First-principles data

crystal  symmetry  system  theory  remark  result  experimental value
Hf3Te  Pm-3m, no. 221  -  r²SCAN  -  D_calc 12.92 g/cm3; E_hull (compound itself excluded from the hull) 276 meV per atom; cohesive energy 5.50 eV/atom; D(EF) 0.85 per eV per atom  -
Zr5CoSb3  P63/mcm  -  r2SCAN+DMFT at 600 K with no U on the anions and a fixed double counting  -  T_vis of a 10 nm metal film from DMFT 27 %; energy gap of the paramagnetic phase in the DMFT optical-response calculation 0.0 eV; conductivity spectral weight from 0 to 0.5 eV in DMFT, normalised to its band-theory value 99 %; α_DMFT(λ = 5000 nm) 30.0 per μm; DMFT reflectance at 5000 nm 85 %; flat-surface solar absorptivity calculated by DMFT 45.3 %  -
Mn3GaC  Pm-3m  -  r²SCAN  -  maximum local moment m_max 3.07 μ_B; Js 0.00 T; magnitude of the spin polarisation of the Fermi-level density of states 0.00 %; energy advantage of parallel spin alignment over the best alternative arrangement -16 meV per magnetic atom  ordered moment 1.8 μB (for Mn, neutron diffraction), saturation moment per atom 0.852 μB (cubic perovskite, ferromagnetic cubic phase)
CoO3Sr2  Immm, no. 71  -  r2SCAN+rVV10  the magnetic order is undecided  maximum local moment m_max 1.33 μ_B; Js 0.20 T; energy advantage of parallel spin alignment over the best alternative arrangement -1 meV per magnetic atom  -
IrNpSn  Amm2, no. 38  -  r²SCAN  -  average volume per atom 22 A^3/atom  -
LiNbO3-type MgO3Sn  -  temperature: 300  HSE  -  κph at 300 K along the most thermally conductive direction, from the BTE at the HSE06 level 19.30 W/m-K; average isotopically pure lattice thermal conductivity at 300 K (BTE, HSE06) 17.34 W/m-K; fractional four-phonon scattering rate Γ4/Γ_tot of heat-carrying phonons at 300 K from the HSE06 Boltzmann transport equation (BTE) 2.9 %; HSE06 BTE mean free path Λ50 at 50% thermal conductivity accumulation at 300 K 82.7 nm; HSE06 lattice thermal conductivity in the a direction at 300 K from the phonon BTE 15.71 W/m-K; κph,b (300 K, HSE06 BTE) 15.71 W/m-K  MgO3Sn (phase not stated): thermal conductivity 0.0761 W/(cm K) (317.3 K, bulk density 5.18 g/cm3, water absorption 0.26%)
AsBiTe3  P21/m, no. 11  -  phonons at Γ and the response to a field (r2SCAN+rVV10)  -  ħω_po 14 meV  -
O5PaV  Pbcm, no. 57  -  r2SCAN+rVV10  -  total magnetic moment per atom 0.0 μB per atom  -
HfTaAlC  P-6m2  (10-10) surface  r²SCAN  -  E_surf 2.1 J/m²  -
MgSbF5  C2/c  -  r²SCAN  -  average volume per atom 14 A^3/atom  -
Bi2RhSr(170) surface  Cmcm, no. 63  -  r2SCAN+rVV10  -  work function Φ 3.1 eV  -
ordered Ba0.75Sr0.25O  Pm-3m, no. 221  -  r²SCAN  -  K0 79 GPa  -
BaO12Sc2Se4  P-1, no. 2  -  r2SCANh  without LO-TO splitting  highest optical phonon frequency at Γ 906 cm-1  -
GaO3Si  P-31m, no. 162  -  r²SCAN  -  strongest IR peak position 624 cm-1; integrated intensity of the strongest infrared band 2704 km/mol per formula unit; volume-normalized sum of all IR mode intensities 74.07 km/mol per Å³; strength of the most intense infrared absorption line normalised to the summed strength of all lines 64 %; highest Γ-point phonon frequency without LO–TO splitting 828 cm-1  -
Au3LaSi2  Cmcm, no. 63  -  r²SCAN  -  K0 117 GPa  -
STeZr  P3m1, no. 156  -  rev-vdW-DF2  -  D_calc 5.27 g/cm3; E_hull (compound itself excluded from the hull) 31 meV per atom  -
HfTe2  P-3m1  -  r²SCAN  -  √⟨v_F²⟩ 4.85 10⁵ m/s; a-axis plasma energy ħω_p 2.47 eV; intraband plasma frequency for b-axis polarisation 2.47 eV; ωp,c 1.13 eV  -
Rb2GeTeO6  R3  -  PBEsol, with HSE06's band energies  -  hole weighted mobility μw (mobility × DOS mass^(3/2)) 62 cm2/V·s; basal-plane hole mobility (tetragonal, trigonal or hexagonal crystal) 1 cm2/V·s  -
zincblende AlSb  -  -  HSEsol  -  high-frequency relative permittivity 9.98; lowest optical phonon frequency at Γ 323 cm-1; maximum phonon frequency ω_max at Γ (with NAC) 343 cm-1  electronic permittivity 10.2 (cubic)
Cr2NaTe4  P2/m, no. 10  -  r²SCAN  -  formation energy -0.6 eV/atom  -
Bi5La3Mg(0001) surface  P63/mcm, no. 193  -  r2SCAN+rVV10  -  E_surf 0.7 J/m²  -
Co2Lu2Zn  Cmmm, no. 65  -  r²SCAN  -  total magnetic moment per atom 0.0 μB per atom  -
O9Ra3Sc4  R-3m, no. 166  -  r²SCAN  -  D_calc 7.00 g/cm3; E_hull (compound itself excluded from the hull) -22 meV per atom; cohesive energy 6.32 eV/atom  -
half-Heusler PtSbSc  -  -  r²SCAN  -  K0 124 GPa  -